* La2Pt2Sn (Immm, #71): r2SCAN atomic volume 24 A^3/atom
* BaCo2(PO4)2·H2O (C2, #5): r2SCAN atomic volume 12 A^3/atom
* SrB6 (Pm-3m, #221): PBE net magnetization 0.0 μ_B/atom
* Na2Cd(CO3)2 (R-3): r2SCAN K_0 68 GPa
* Rb2O (P-3m1, #164): r2SCAN+rVV10 atomic volume 28 A^3/atom; vs lab value: Rb2O (Fm-3m): volume = 25.52 Å³/atom (diffraction)
* CuTe2I (C2221): r2SCAN+D3 net magnetization 0.0 μ_B/atom
* Cs3CdI5 (I4/mcm): HSE06 calculated electronic band gap 3.8 eV
* CsCaAlF6 (F-43m, #216): r2SCAN crystallographic density D_x 3.64 g/cm3, E_compound − E_competing phases 78 meV/atom, cohesive energy 5.07 eV/atom